DFT results

As measured, YTaO4 (P2/c) has an optical gap of 5.1 eV (at an unstated temperature, from absorption and luminescence, on a powder). At the HSE level, M'-yttrium tantalate shows a calculated band gap of 5.69 eV.